First-principles data

| Compound | Symmetry | Case | Method | Result | experiment |
|---|---|---|---|---|---|
| lithium aluminum molybdate | P-1, No. 2 | - | DFT-HSE06 | unit-cell parameter a 6.627 angstrom; b 6.993 angstrom; c 7.302 angstrom | - |
| ordered Cd$_{0.25}$Zn$_{0.75}$Se | P-4m2, No. 115 | antimony-on-zinc substitution (Sb$_\text{Zn}$) (site 1 of 2), 16.7% Sb doping | DFT-r2SCAN | unit-cell parameter a 4.247 angstrom; c 11.46 angstrom; average distance from the dopant site to its 4 nearest neighbors 2.822 angstrom; volumetric strain based on volume per atom 6.965 % | - |
| m-gallium telluride | - | - | r2SCAN+D3(BJ) | unit-cell parameter a 17.74 angstrom; b 4.086 angstrom; c 10.60 angstrom | a = 17.404, b = 4.077, c = 10.456 Å (on the paper's own axes) |
| Nb$_8$Mo | I4/mmm, No. 139 | - | DFT-r2SCAN | unit-cell parameter a 9.872 angstrom; c 3.273 angstrom; mass density 8.739 g cm⁻³; average nearest-neighbor distance ⟨d$_{NN}$⟩ 2.818 angstrom; closest atom–atom distance 2.798 angstrom | - |
| cinnabar mercury telluride | - | - | DFT-PBEsol | unit-cell parameter a 4.512 angstrom; c 10.18 angstrom | - |
| TiAgZn$_2$ | P4/mmm, No. 123 | - | DFT-PBEsol | unit-cell parameter a 4.233 angstrom; c 3.409 angstrom; mass density 7.788 g cm⁻³; average nearest-neighbor distance ⟨d$_{NN}$⟩ 2.718 angstrom; avg. distance from Ag to its 12 NNs 2.809 angstrom | - |
| Ir2Co3Ag | P3m1 | - | DFT-PBEsol | unit-cell parameter a 2.651 angstrom; c 12.76 angstrom; mass density 14.31 g cm⁻³; average nearest-neighbor distance ⟨d$_{NN}$⟩ 2.525 angstrom; closest atom–atom distance 2.437 angstrom | - |
| MgMn$_4$O$_8$ | C2, No. 5 | - | DFT-PBEsol | unit-cell parameter a 9.608 angstrom; b 5.516 angstrom; c 6.275 angstrom | - |
| Ba3NiO4 | R-3c | Lu substituting for Ba, 1 in 12 | DFT-r2SCAN | unit-cell parameter a 7.749 angstrom; c 16.55 angstrom; average distance from the dopant site to its 7 nearest neighbors 2.415 angstrom; volumetric strain based on volume per atom -2.880 % | - |
| Rb$_2$LiVCl$_6$ | R-3m, No. 166 | thallium-on-rubidium substitution (Tl$_\text{Rb}$) (site 1 of 2), 1 out of 8 | DFT-r2SCAN | unit-cell parameter a 7.031 angstrom; c 34.91 angstrom; average distance from the dopant site to its 12 nearest neighbors 3.533 angstrom; volumetric strain based on volume per atom -0.401 % | - |
| ordered Ba$_{0.5}$Sr$_{0.5}$Mg$_2$ | F-43m, No. 216 | - | DFT-r2SCAN | unit-cell parameter a 9.233 angstrom | - |
| Ca$_3$Cu$_2$Ni$_2$As$_4$ | P-3m1, No. 164 | titanium-on-calcium substitution (Ti$_\text{Ca}$) (next to 6 As and 6 Cu), 1 out of 9 | DFT-r2SCAN | unit-cell parameter a 4.024 angstrom; c 14.56 angstrom; average distance from the dopant site to its 12 nearest neighbors 3.005 angstrom; volumetric strain based on volume per atom -2.263 % | - |
| Co$_2$AlSi$_2$ | P-3m1, No. 164 | copper-on-cobalt substitution (Cu$_\text{Co}$), 1 out of 12 | DFT-r2SCAN | unit-cell parameter a 3.911 angstrom; c 4.586 angstrom; average distance from the dopant site to its 11 nearest neighbors 2.509 angstrom; volumetric strain based on volume per atom 0.999 % | - |
| In$_2$GaTe$_2$Se | Imm2, No. 44 | - | DFT-r2SCAN | unit-cell parameter a 4.259 angstrom; b 6.026 angstrom; c 12.67 angstrom; mass density 6.469 g cm⁻³; average nearest-neighbor distance ⟨d$_{NN}$⟩ 2.946 angstrom; closest atom–atom distance 2.880 angstrom | - |
| YGa2AlN4 | Pmm2 | - | DFT-r2SCAN | unit-cell parameter a 3.293 angstrom; b 6.864 angstrom; c 4.433 angstrom | - |
| TaAu$_4$ | C2/m, No. 12 | vanadium-on-tantalum substitution, 1 out of 6 | DFT-PBEsol | unit-cell parameter a 9.050 angstrom; b 4.113 angstrom; c 6.398 angstrom; average distance from the dopant site to its 12 nearest neighbors 2.865 angstrom; volumetric strain based on volume per atom -0.483 % | - |